Calculated properties

InS3Sb, free-standing 2D crystal, using the InSbSe3 cell parameters
functional: PBEsol
lowest zone-centre optic mode frequency (negative when imaginary): 42.66 1/cm

cassiterite (O2Sn)
functional: PET-MAD-S 1.6 (machine-learned potential)
lowest zone-centre optic mode frequency (negative when imaginary): 115.7 1/cm

beta-AlLi in Fd-3m, #227, biaxially strained by +2% in the (111) plane
functional: r2SCAN
lowest zone-centre optic mode frequency (negative when imaginary): 250.8 1/cm

6H-SiC in P63mc
functional: PBEsol
lowest zone-centre optic mode frequency (negative when imaginary): 139.5 1/cm
average high-frequency dielectric constant: 7.167
direction-averaged n(0): 2.677
ne − no: 0.048
lab value: electronic permittivity = 6.7 (6H, 300 K), refractive index = 2.67 (α, 6H), size of the birefringence = 0.043 (6-layer polytype, at 589 nm, Thibault's sodium-light value)

CoCu in P-6m2, #187
functional: EAM (force field)
lowest zone-centre optic mode frequency (negative when imaginary): 118.1 1/cm

beta-ClCu, +3% biaxial (0001) strain at constant perpendicular cell length
functional: PET-OMat-S (machine-learned potential)
lowest zone-centre optic mode frequency (negative when imaginary): 34.97 1/cm

CdCuO2 in Pmc2_1, #26
functional: PET-OMat-S (machine-learned potential)
remark: doubtful: it relaxed to a cell whose proportions differ from the given one's by over 8%
lowest zone-centre optic mode frequency (negative when imaginary): 49.67 1/cm

OSn, free-standing 2D crystal, biaxially strained in plane by +1%
functional: PBEsol
lowest zone-centre optic mode frequency (negative when imaginary): 107.5 1/cm

AlCl3, free-standing 2D crystal, biaxially strained in plane by +1%
functional: PET-MAD-S 1.6+D3(BJ) (machine-learned potential)
lowest zone-centre optic mode frequency (negative when imaginary): 114.5 1/cm

PbGeSi14 in P-42m
functional: GFN1-xTB (tight binding)
lowest zone-centre optic mode frequency (negative when imaginary): 54.28 1/cm

Ag3Li in Pm-3m, #221
functional: PET-MAD-S 1.6 (machine-learned potential)
lowest zone-centre optic mode frequency (negative when imaginary): 81.29 1/cm

tetragonal ClOY in P4/nmm, #129, +4.5% biaxial (110) strain at constant perpendicular cell length
functional: PBE
lowest zone-centre optic mode frequency (negative when imaginary): 20.83 1/cm
average high-frequency dielectric constant: 4.071
direction-averaged n(0): 2.018